r2SCAN meta-GGA run on Zn3ScGaO6 (zinc scandium gallium oxide) (space group R3m, #160) finished: largest principal value of the lattice thermal conductivity tensor at 300 K calculated with the r²SCAN functional = 23.81 W m⁻¹ K⁻¹
r²SCAN+rVV10 run on Nd3Cu3Sb4 (neodymium copper antimonide) (space group I-43d, #220) finished: mass density = 8.08 g/cm3, formation energy ΔEcp relative to the most competing phases = -10 meV per atom
r2SCAN meta-GGA run on BiBO3 (space group P2_1/c, #14) finished: lattice thermal conductivity along the a axis at 300 K from the Boltzmann transport equation with r2SCAN = 2.07 W m⁻¹ K⁻¹, κL along b at 300 K (r2SCAN, phonon BTE) = 2.10 W m⁻¹ K⁻¹, lattice thermal conductivity along [001] at 300 K obtained by solving the BTE with r2SCAN force constants = 2.28 W m⁻¹ K⁻¹, phonon mean free path at 50% cumulative lattice thermal conductivity at 300 K (BTE, r2SCAN) = 12.1 nm, average lattice thermal conductivity κL at 300 K without isotope scattering (Boltzmann transport equation, r2SCAN) = 2.08 W m⁻¹ K⁻¹, four-phonon scattering rate of heat-carrying phonons normalized to their total rate at 300 K (Boltzmann equation, r2SCAN functional) = 15.4 %
HSE06 hybrid DFT run on SrY2O4 (strontium yttrium oxide) (space group Pnma, #62) finished: BTE-calculated a-axis lattice thermal conductivity κL at T = 300 K at the HSE06 level = 2.77 W m⁻¹ K⁻¹, κL along b at 300 K (BTE, HSE06) = 6.68 W m⁻¹ K⁻¹, phonon thermal conductivity along c at 300 K from Boltzmann transport calculations with the HSE06 hybrid functional = 2.60 W m⁻¹ K⁻¹, phonon mean free path at which the normalized cumulative κL reaches 0.5 (BTE with HSE06, T = 300 K) = 15.3 nm, orientation-averaged phonon thermal conductivity at 300 K excluding phonon-isotope scattering (BTE with the HSE06 hybrid functional) = 4.03 W m⁻¹ K⁻¹, relative contribution of four-phonon processes to the scattering of heat-carrying modes at 300 K, from the Boltzmann transport equation with HSE06 = 13.0 %; vs expt.: thermal conductivity = 7.6 W/(m K) (polycrystal, 99% dense, 300 K, laser flash with DSC heat capacity)
G0W0@r²SCAN, before the exciton run on Zn2Ti3O8 (zinc titanium oxide) (space group P6_3mc, #186) finished: one-shot GW bandgap before subtracting the exciton binding energy = 4.43 eV
r²SCAN, for the best-conducting or the mean polarisation run on MgZr4N5 (space group I4/m) finished: energy of the first plasmon for the polarisation of highest conductivity or averaged over polarisations = 2.78 eV
HSE06 with spin-orbit coupling run on SrSeO3 (space group P2_1/m, #11) finished: energy gap Eg from HSE06 with spin-orbit interaction = 4.96 eV, HSE06 topologically non-trivial gap = 0.00 eV
r2SCAN meta-GGA run on Sc-Zn-Ga compound Sc3ZnGa3 (space group Cmcm, #63) finished: ΔHf = -0.57 eV atom⁻¹
r²SCAN+rVV10 run on TlGaTe2 (space group I4/mcm), (301) surface finished: specific surface energy = 0.38 J/m^2
r2SCAN meta-GGA run on Sc-Pd compound ScPd (space group Pm-3m, #221) finished: V/N = 17.9 Å³ per atom; vs expt.: volume = 17.69 Å³/atom (diffraction)
r2SCAN meta-GGA run on chalcopyrite LiInSe2(101) slab finished: specific surface energy = 0.48 J/m^2
r2SCAN meta-GGA run on SrZn2O3 (strontium zinc oxide) (space group Immm, #71) finished: lattice thermal conductivity along the a axis at 300 K from the Boltzmann transport equation with r2SCAN = 4.51 W m⁻¹ K⁻¹, κL along b at 300 K (r2SCAN, phonon BTE) = 5.00 W m⁻¹ K⁻¹, lattice thermal conductivity along [001] at 300 K obtained by solving the BTE with r2SCAN force constants = 4.13 W m⁻¹ K⁻¹, phonon mean free path at 50% cumulative lattice thermal conductivity at 300 K (BTE, r2SCAN) = 15.2 nm, average lattice thermal conductivity κL at 300 K without isotope scattering (Boltzmann transport equation, r2SCAN) = 4.57 W m⁻¹ K⁻¹, four-phonon scattering rate of heat-carrying phonons normalized to their total rate at 300 K (Boltzmann equation, r2SCAN functional) = 10.5 %
r2SCAN meta-GGA run on eta-carbide-type Zr3Zn3O(111) slab finished: specific surface energy = 1.64 J/m^2
r2SCAN meta-GGA run on Tm4Pd3Ge (thulium palladium germanide) (space group Pmm2, #25) finished: mass density = 10.34 g/cm3, formation energy ΔEcp relative to the most competing phases = 24 meV per atom, density of states at the Fermi energy = 0.62 per eV per atom
G0W0@r²SCAN run on Rh2SnSb (space group Pmc21) finished: G0W0 quasiparticle lifetime of electrons 2 eV above the Fermi level = 10.2 fs, mean free path for inelastic scattering of 2 eV electrons at the G0W0 level = 6.6 nm, mean free path for inelastic scattering of 5 eV electrons at the G0W0 level = 1.7 nm, G0W0 hole lifetime at 2 eV = 7.0 fs, inelastic scattering length of holes at 2 eV in the G0W0 approximation = 1.1 nm
Boltzmann equation in r²SCAN run on CaBi2O6 (calcium bismuth oxide) (space group P-31m, #162) finished: off-diagonal fraction κOD/κL at 300 K (BTE, r2SCAN) = 3.03 %, r2SCAN Boltzmann-transport lattice thermal conductivity anisotropy (highest/lowest direction) at 300 K = 2.20, lowest directional κL at 300 K (r2SCAN, phonon BTE) = 3.74 W m⁻¹ K⁻¹, mean fractional phonon linewidth at T = 300 K from r²SCAN Boltzmann transport calculations = 1.51 %, avg. lattice thermal conductivity (LTC) at 300 K with the r2SCAN meta-GGA = 6.74 W m⁻¹ K⁻¹